At the GGA-PBEsol level, NiSe (space group P42/mmc) shows a DOS near E_F (about ±0.2 eV) of 0.588 states/eV per atom, a mean carrier speed at the Fermi energy of 2.016 10⁵ m/s, a Hill shear modulus of 12.49 GPa, an E_Hill of 35.86 GPa, a single-crystal elastic constant C11 of 145.2 GPa and a single-crystal elastic constant C12 of 28.26 GPa.
At the GLLB-SC level, GaAl3N4 (space group No. 156) ((0001) in-plane biaxial strain of -1.5%, no out-of-plane cell relaxation) shows a calculated E_g^dir of 5.460 eV. As measured, Al0.75Ga0.25N (alloy, wurtzite, P63mc) has a band gap of 5.25 eV (film, 300 K, deep-UV photoluminescence).
According to HSE06@PBE, CdZn2SSe2 (space group No. 8) (-0.5% uniaxial deformation along [100]) has a calculated band-gap energy of 1.89 eV.
At the GGA-PBEsol level, Cd2HgTe3 (space group I-4m2) shows a single-crystal elastic constant C44 of 19.75 GPa, a VRH Poisson's ratio of 0.348, a longitudinal wave velocity of the polycrystalline aggregate of 3.044 km s⁻¹, a transverse sound velocity v_t of the polycrystalline aggregate of 1.468 km s⁻¹ and an elastic-constant Debye temperature T_D of 151.1 K.
According to GGA-PBEsol, CoFe (space group No. 65) (P = 6 GPa) has a V/N of 10.6 Å3/atom. Experiment gives CoFe (Pm-3m) at ambient pressure a volume of 11.66 Å³/atom (diffraction).
According to WC, LuPb2 (space group No. 139) (remark: doubtful) has a mean carrier speed at the Fermi energy of 6.443 10⁵ m/s.
At the r²SCAN level, wurtzite CdTe (space group P63mc) shows a calculated E_g^dir of 1.195 eV. When CdTe (P63mc) is measured, the band gap is 1.47 eV (film, UV-Vis absorption).
According to GGA-PBEsol, WP (space group P-6m2) has a volumetric mass density of 12.49 g cm⁻³, a mean distance to the closest neighbouring atom of 2.448 Å, a unit cell dimension a of 3.214 Å, a cell parameter along the c axis of 3.192 Å and an average P-site bond length (6 nearest neighbors) of 2.448 Å. When WP (Pnma) is measured, the density is 12.4 g/cm³.
At the GGA-PBE level, CaCoZnIn3 (space group Cmcm) shows a V/N of 21.7 Å3/atom.
According to GGA-PBE, AlBAs2 (space group No. 51) (remark: doubtful) has a DOS near E_F (about ±0.2 eV) of 0.050 states/eV per atom.
According to HSE06@PBE, a 2D sheet of indium(I) chloride has a valence band maximum below the vacuum level of 5.76 eV.
According to PBE+D3(BJ), YVN2Br2 (space group R3m) (at 0.5 GPa) has a V/N of 17.7 Å3/atom.